DFT results

MgYPdAg (F-43m, #216) was studied in r²SCAN, where its ρ_calc equals 6.798 g/cc, its average nearest-neighbor distance ⟨d_NN⟩ equals 2.962 angstrom, its lattice parameter a equals 6.840 angstrom and its Ag-site bond length averaged over the 8 nearest neighbours equals 2.962 angstrom. Within r2SCAN+D3(BJ), ordered AuSI0.25Br0.75 (P1, #1) is found to have a ρ_calc of 6.853 g/cc, an average nearest-neighbor distance ⟨d_NN⟩ of 2.324 angstrom, a lattice parameter a of 5.790 angstrom, a lattice parameter b of 7.534 angstrom, a unit-cell parameter c of 7.547 angstrom and a mean nearest-neighbour distance of Br of 2.469 angstrom. Within GGA-PBEsol, NbRu2 (Immm, #71) is found to have a ρ_calc of 11.05 g/cc, an average nearest-neighbor distance ⟨d_NN⟩ of 2.687 angstrom, a lattice parameter a of 2.768 angstrom, a lattice parameter b of 3.794 angstrom, a unit-cell parameter c of 8.444 angstrom and a Ru-site bond length averaged over the 12 nearest neighbours of 2.750 angstrom. Within HSE06+D3, HgAt2 (P42/nmc, #137) is found to have a ρ_calc of 7.731 g/cc, an average nearest-neighbor distance ⟨d_NN⟩ of 2.904 angstrom, a lattice parameter a of 4.525 angstrom, a unit-cell parameter c of 13.02 angstrom and a Hg-site bond length averaged over the 4 nearest neighbours of 2.904 angstrom. Within r²SCAN, InAl2PAs2 (Immm, #71) is found to have a ρ_calc of 5.086 g/cc, an average nearest-neighbor distance ⟨d_NN⟩ of 2.609 angstrom, a lattice parameter a of 3.703 angstrom, a lattice parameter b of 5.327 angstrom, a unit-cell parameter c of 11.57 angstrom and an In-site bond length averaged over the 6 nearest neighbours of 2.767 angstrom. CdZnTe2 (R3m) was studied in r²SCAN, where its ρ_calc equals 5.646 g/cc, its average nearest-neighbor distance ⟨d_NN⟩ equals 2.712 angstrom, its lattice parameter a equals 4.470 angstrom, its unit-cell parameter c equals 44.17 angstrom and its Te-site bond length averaged over the 4 nearest neighbours equals 2.747 angstrom. Within GGA-PBEsol, SrCu2O2 (I41/amd) (remark: doubtful) is found to have a ρ_calc of 5.706 g/cc and a unit-cell parameter c of 9.779 angstrom. In the lab, it shows a density of 5.54 g/cm³ (single crystal, X-ray density, X-ray diffraction) and a = 5.48, c = 9.82 Å. MgAl2HfO6 (R3, #146) was studied in HSE, where its ρ_calc equals 6.044 g/cc, its average nearest-neighbor distance ⟨d_NN⟩ equals 1.903 angstrom, its lattice parameter a equals 5.030 angstrom, its unit-cell parameter c equals 13.27 angstrom and its Al-site bond length averaged over the 6 nearest neighbours equals 1.928 angstrom.